Rb2LiMoCl6 in P-6m2; r2SCAN+U+rVV10; max. atomic moment 2.05 μ_B; magnetisation μ_0M 0.00 T; energy change from FM to the most stable non-FM ordering -53 meV per magnetic atom
rubidium iron fluoride RbFe2F6 in Imma, No. 74; r2SCAN meta-GGA (remark: the magnetic order is undecided); max. atomic moment 3.77 μ_B; magnetisation μ_0M 0.38 T; absolute value of the spin polarization at E_F 5 %
TiAuAl intermetallic in P63/mmc, No. 194; r2SCAN meta-GGA; max. atomic moment 0.81 μ_B; magnetisation μ_0M 0.00 T; absolute value of the spin polarization at E_F 0.0 %; energy change from FM to the most stable non-FM ordering -13 meV per magnetic atom
TiBr3 (titanium(III) bromide) in P63/mcm, No. 193; r2SCAN+rVV10 (remark: the magnetic order is undecided); max. atomic moment 0.87 μ_B; magnetisation μ_0M 0.10 T; energy change from FM to the most stable non-FM ordering 0.0 meV per magnetic atom
manganese iron oxide MnFeO2 in Fdd2, No. 43; r2SCAN+U; max. atomic moment 3.97 μ_B; magnetisation μ_0M 0.00 T; energy change from FM to the most stable non-FM ordering -150.2 meV per magnetic atom
manganese copper gallium arsenide Mn2Cu5GaAs2 in I4/mmm, No. 139; r2SCAN+rVV10; max. atomic moment 3.83 μ_B; magnetisation μ_0M 0.00 T; absolute value of the spin polarization at E_F 0.0 %; energy change from FM to the most stable non-FM ordering -131 meV per magnetic atom
EuAl(BO3)2 in R-3, No. 148; r2SCAN meta-GGA; max. atomic moment 6.00 μ_B; magnetisation μ_0M 0.70 T; energy change from FM to the most stable non-FM ordering 1 meV per magnetic atom
LuW intermetallic in Pm-3m, No. 221; r2SCAN meta-GGA; max. atomic moment 1.73 μ_B; magnetisation μ_0M 0.00 T; absolute value of the spin polarization at E_F 0.0 %; energy change from FM to the most stable non-FM ordering -118 meV per magnetic atom
CsFeSiO4 in F-43m, No. 216; r2SCAN+U; max. atomic moment 3.80 μ_B; magnetisation μ_0M 0.00 T; energy change from FM to the most stable non-FM ordering -19 meV per magnetic atom
sodium manganese palladium oxide NaMnPd2O6 in Cmcm, No. 63; r2SCAN+U (remark: the magnetic order is undecided); max. atomic moment 3.38 μ_B; magnetisation μ_0M 0.00 T; energy change from FM to the most stable non-FM ordering 0.0 meV per magnetic atom
calcium manganese oxide Ca5Mn3O8 in F222, No. 22; r2SCAN+rVV10; max. atomic moment 4.23 μ_B; magnetisation μ_0M 0.00 T; energy change from FM to the most stable non-FM ordering -21 meV per magnetic atom
Cu3MnSe4 in P-43m; r2SCAN+rVV10; max. atomic moment 3.14 μ_B; magnetisation μ_0M 0.14 T; absolute value of the spin polarization at E_F 98 %; energy change from FM to the most stable non-FM ordering 17.1 meV per magnetic atom
La4Co2Cu5Si8 in P-42m; r2SCAN meta-GGA; max. atomic moment 1.49 μ_B; magnetisation μ_0M 0.01 T; absolute value of the spin polarization at E_F 5 %; energy change from FM to the most stable non-FM ordering -2 meV per magnetic atom
gadolinium palladium phosphide GdPdP in P63/mmc, No. 194; r2SCAN meta-GGA; max. atomic moment 7.06 μ_B; magnetisation μ_0M 1.43 T; absolute value of the spin polarization at E_F 68 %; energy change from FM to the most stable non-FM ordering 5 meV per magnetic atom
CuNiS6 in P21212; r2SCAN+rVV10; max. atomic moment 0.84 μ_B; magnetisation μ_0M 0.00 T; absolute value of the spin polarization at E_F 0.0 %; energy change from FM to the most stable non-FM ordering -4 meV per magnetic atom
cesium copper fluoride CsCu2F6 in I41/amd, No. 141; r2SCAN meta-GGA; max. atomic moment 0.98 μ_B; magnetisation μ_0M 0.00 T; absolute value of the spin polarization at E_F 0.0 %; energy change from FM to the most stable non-FM ordering -41.6 meV per magnetic atom
Co3B in Pnma; r2SCAN meta-GGA; max. atomic moment 1.52 μ_B; magnetisation μ_0M 1.34 T; absolute value of the spin polarization at E_F 62 %; energy change from FM to the most stable non-FM ordering 43 meV per magnetic atom [experiment: ordered moment = 1.116 μB (for Co, saturation magnetization), saturation moment per atom = 0.84 μB (Fe3C type, bulk magnetic measurements)]
cesium lithium gadolinium iodide Cs2LiGdI6 in P63mc, No. 186; DFT (PBE); max. atomic moment 6.91 μ_B; magnetisation μ_0M 0.16 T; energy change from FM to the most stable non-FM ordering 0.0 meV per magnetic atom
manganese rhodium palladium arsenide Mn3RhPd2As3 in Amm2, No. 38; r2SCAN meta-GGA; max. atomic moment 4.13 μ_B; magnetisation μ_0M 0.99 T; absolute value of the spin polarization at E_F 10 %; energy change from FM to the most stable non-FM ordering 7.4 meV per magnetic atom
GeV5O12 in Cmmm, No. 65; r2SCAN meta-GGA; max. atomic moment 0.90 μ_B; magnetisation μ_0M 0.33 T; absolute value of the spin polarization at E_F 100 %; energy change from FM to the most stable non-FM ordering 25 meV per magnetic atom
cesium copper oxide Cs4Cu3O4 in I4/mmm, No. 139; r2SCAN+rVV10; max. atomic moment 0.62 μ_B; magnetisation μ_0M 0.00 T; energy change from FM to the most stable non-FM ordering -19 meV per magnetic atom
rubidium osmium tantalum oxide Rb2OsTaO6 in Imma, No. 74; r2SCAN meta-GGA; max. atomic moment 1.27 μ_B; magnetisation μ_0M 0.00 T; energy change from FM to the most stable non-FM ordering -74 meV per magnetic atom
Mn2SiO4 (dimanganese silicate) in Fddd, No. 70; HSE06 hybrid DFT; max. atomic moment 4.15 μ_B; magnetisation μ_0M 0.00 T; energy change from FM to the most stable non-FM ordering -42 meV per magnetic atom [experiment: Mn2SiO4 (orthorhombic, Pnma): ordered moment = 5 μB (for Mn, 4.2 K)]
Ce2PTe in R-3m, No. 166; DFT (PBE); max. atomic moment 0.77 μ_B; magnetisation μ_0M 0.00 T; absolute value of the spin polarization at E_F 0.0 %; energy change from FM to the most stable non-FM ordering -3 meV per magnetic atom
lanthanum yttrium manganese silicide LaYMn6Si5 in I4mm, No. 107; r2SCAN meta-GGA; max. atomic moment 3.63 μ_B; magnetisation μ_0M 0.00 T; absolute value of the spin polarization at E_F 0.0 %; energy change from FM to the most stable non-FM ordering -116 meV per magnetic atom
actinium manganese oxide AcMn7O12 in Im-3, No. 204; r2SCAN meta-GGA; max. atomic moment 3.42 μ_B; magnetisation μ_0M 1.55 T; absolute value of the spin polarization at E_F 100 %; energy change from FM to the most stable non-FM ordering 52 meV per magnetic atom
vanadium rhenium oxide VReO4 in C2/m, No. 12; r2SCAN meta-GGA; max. atomic moment 1.24 μ_B; absolute value of the spin polarization at E_F 0.0 %
K2NaNiF6 in I4/mmm; r2SCAN meta-GGA; max. atomic moment 0.84 μ_B; magnetisation μ_0M 0.09 T; energy change from FM to the most stable non-FM ordering 1 meV per magnetic atom
EuPdH2 in P4/mmm; r2SCAN meta-GGA; max. atomic moment 6.72 μ_B; magnetisation μ_0M 1.58 T; absolute value of the spin polarization at E_F 48 %; energy change from FM to the most stable non-FM ordering 5 meV per magnetic atom
inverse spinel copper(II) gallate in Imma, No. 74; r2SCAN meta-GGA; max. atomic moment 0.68 μ_B; magnetisation μ_0M 0.00 T; energy change from FM to the most stable non-FM ordering -3 meV per magnetic atom
manganese iron hydride MnFeH2 in P4/mmm, No. 123; r2SCAN meta-GGA; max. atomic moment 2.79 μ_B; magnetisation μ_0M 2.31 T; absolute value of the spin polarization at E_F 44 %; energy change from FM to the most stable non-FM ordering 42 meV per magnetic atom
MnFeSiN3 in Cc; r2SCAN meta-GGA; max. atomic moment 3.67 μ_B; magnetisation μ_0M 0.00 T; energy change from FM to the most stable non-FM ordering -441 meV per magnetic atom